[SevenNet-l3i5 (machine-learned potential)] L10 CoPt (P4/mmm, #123): V/N = 13.6 Å³/atom [lab value: volume = 13.34 Å³/atom (diffraction)]
[LDA] Au2Pd2SbSn (R3m, #160): V/N = 20.0 Å³/atom
[r²SCAN] LiPtSnY (F-43m, #216): V/N = 18.8 Å³/atom
[MACE-MPA-0 (machine-learned potential)] Al2Ga3LuP6 (P3m1, #156): V/N = 22.0 Å³/atom
[r²SCAN] PbCd3SeS3 (Cm): V/N = 28.0 Å³/atom
[HSE06] Cd3Se2Te (P3m1, #156): V/N = 31.1 Å³/atom
[MACE-MPA-0 (machine-learned potential)] CaCdClIO2Pb (Cm, #8): V/N = 24.3 Å³/atom
[HSE06] CMo2Nb (Cmcm, #63): V/N = 13.1 Å³/atom
[PBEsol] Au2NiZn3 (P4/mmm, #123): V/N = 14.0 Å³/atom
[LDA] Cu4ZrS4 (I-42m): V/N = 17.3 Å³/atom
[PET-OMat-S (machine-learned potential)] HgIn2Se2Te2 (C2, #5): V/N = 34.1 Å³/atom
[r²SCAN] MgSO4 (I-4), -0.5% uniaxial strain along [001]: V/N = 16.9 Å³/atom [lab value: unstrained MgSO4 (Pnma): volume = 11.30 Å³/atom (4 K, diffraction)]
[AM05] Au5SbZr (P4/mmm, #123): V/N = 19.8 Å³/atom
[AM05] AuGaMg2Se4 (I-42m, #121), at 8 gigapascals: V/N = 22.9 Å³/atom
[PBEsol] CsNa2NbO4 (I-42m, #121), (001) plane strained biaxially by -2%: V/N = 17.4 Å³/atom
[PET-OMAD-S (machine-learned potential)] MoV (P4/nmm, #129), 2:2 superlattice: V/N = 14.1 Å³/atom